Calculated properties

Formula; Symmetry; System; Functional; Remark; Result; experiment
hexagonal Na3Bi; P63/mmc, No. 194; -; r²SCAN; -; theoretical band gap 0.28 eV; Na3Bi (P63/mmc): band gap = 0.36 eV (film, 1 layer, 5 K, scanning tunnelling spectroscopy)
CaO; -; temperature: 300, bands: hse06, carriers: holes, doping: 19; phonons at Γ and the response to a field (r2SCAN); -; "total (electronic + ionic) dielectric constant passed to AMSET 14.0; effective polar optical phonon energy 70 meV"; -
hexagonal YAlO3; P63/mmc, No. 194; -; r²SCAN; -; r2SCAN-calculated ε_inf 3.54; YAlO3 (orthorhombic distorted perovskite (Pbnm), Pnma): electronic permittivity = 3.677 (single crystal, along a, 300 K, spectroscopic ellipsometry)
Cs3Sb2I9; P-3m1, No. 164; -; r2SCAN+rVV10; -; volume 45.1 A^3/atom; volume = 45.73 Å³/atom (diffraction)
Cs3BeI5; I4/mcm, No. 140; -; r2SCAN+rVV10; -; "mean refractive index change per unit pressure 54.42 10⁻³ per GPa; largest stress-optical coefficient 13.3 per TPa; highest AO figure of merit for longitudinal acoustic waves 60.2 10⁻¹⁵ s³/kg; highest value of the Brillouin figure n⁷p²/(ρv) 337.9 10⁻⁹ m² s/kg"; -
RbHI2; C2/m, No. 12; -; r2SCAN+rVV10; -; total magnetic moment per atom 0.00 μB/atom; -
Na2Sm3O(BO3)3; Cm; -; r²SCAN; 4f moments left out; total magnetic moment per atom 0.00 μB/atom; -
NaAlSiO4; Pna21; -; r2SCAN+rVV10; -; "frequency of the lowest-lying optic mode at the zone centre 92 cm-1; ω_max(Γ) with LO–TO splitting 1118 cm-1"; -